First-principles data

Li2N2S3O3 (C2) | r²SCAN0+D4 | computed energy band gap: 2.06 eV
WMoSe2Te2 (P-6m2), +1% biaxial strain in the (0001) plane | GW (G0W0 from LDA) (remark: doubtful) | computed energy band gap: 0.95 eV
FeNiB2 (Pmc21), -2.25% uniaxial strain along [100] | GGA-PBE | computed energy band gap: 0.00 eV
SiGe (P3m1), -1% uniaxial strain along [0001] | GGA-PBEsol | computed energy band gap: 0.38 eV; vs measured: Si0.5Ge0.5 (alloy, amorphous): optical gap 1.43 eV (film, hydrogenated a-Si,Ge:H, about 50 at.% Ge, magnetron sputtered, Tauc plot)
InP, -1% biaxial strain in the (001) plane | AM05 | computed energy band gap: 0.45 eV; vs measured: unstrained InP (sphalerite, F-43m): band gap 1.3 eV
GaAlPSb (P3m1) | HSEsol | computed energy band gap: 0.00 eV
YCu4Al8 (I4/mmm), -3% uniaxial strain along [110] | GGA-PBE | computed energy band gap: 0.00 eV
LiFeP (P4/nmm), +3% uniaxial strain along [110] | GGA-PBEsol | computed energy band gap: 0.00 eV
W3Mo2Si10 (Fmmm), +4.5% uniaxial strain along [100] | GGA-PBE | computed energy band gap: 0.00 eV
Li2CdZnF6 (R3), +2.4% uniaxial strain along [11-20] | HSE06@PBE | computed energy band gap: 6.25 eV
In3Al2BN6 (P31m) | GGA-PBE | computed energy band gap: 0.78 eV
Ga4SbP3As2 (Cm) | revTPSS | computed energy band gap: 0.19 eV
HfZr5N6 (C2/m), +0.75% biaxial strain in the (010) plane | GGA-PBEsol | computed energy band gap: 0.00 eV
SnPtS4 (C2/m), +2% biaxial strain in the (100) plane, other dimensions held | PBE0@PBE | computed energy band gap: 1.79 eV
Nb3VSe4Te4 (P3m1), +1% biaxial strain in the (10-10) plane | GGA-PBE | computed energy band gap: 0.00 eV
CaPbZr2O6 (Amm2), at 4 GPa | GGA-PBEsol | computed energy band gap: 3.10 eV
La2ZnGe3Si3 (Amm2) | GGA-PBEsol | computed energy band gap: 0.00 eV
HfSiC2 (P63mc), +1% biaxial strain in the (10-10) plane | PBE+SOC | computed energy band gap: 0.97 eV
BaSrRu2O6 (Imm2), +4.5% shear strain between [001] and [100] | GGA-PBE | computed energy band gap: 0.00 eV
SiCO4 (Cmmm) | SCAN | computed energy band gap: 2.52 eV
2H-WSe2 (P63/mmc) | DFT-LDA | computed energy band gap: 0.81 eV; vs measured: band gap 1.2 eV (2H)
Fe3Co4Pd5 (Pmmm) | GGA-PBE | computed energy band gap: 0.00 eV
Ba2ZrTiO6 (Fm-3m) | revPBE | computed energy band gap: 2.35 eV; vs measured: Ba2ZrTiO6 (alloy, Pm-3m): band gap 3.3 eV (diffuse reflectance)
anatase-type SnO2, -3% uniaxial strain along [110], other dimensions held | GW (G0W0 from PBE) | computed energy band gap: 3.49 eV; vs measured: unstrained SnO2 (rutile, P42/mnm): band gap 3.8 eV (powder, UV-vis-NIR diffuse reflectance)
In2Ga2PSbAs2 (C2), +0.5% uniaxial strain along [010] | GGA-PBE | computed energy band gap: 0.00 eV
ZrCoSi2 (Pmn21) | GGA-PBE | computed energy band gap: 0.00 eV
MnVNP (Cc) | r²SCAN | computed energy band gap: 0.00 eV
La2SSe2 (P-6m2) | DFT-LDA | computed energy band gap: 1.07 eV
Cd2Bi2Te5 (P-3m1), on the lattice of Pb2Bi2Te5 | DFT-LDA | computed energy band gap: 0.00 eV
ZrWMo2Se2Te6 (Pm), at 4 GPa | DFT-LDA | computed energy band gap: 0.00 eV
KLiH2O2 (Pm), -2% biaxial strain in the (100) plane | HSE06@PBE | computed energy band gap: 4.79 eV
VO (I4/mmm), +5.4% shear strain between [110] and [001] | LAK | computed energy band gap: 0.93 eV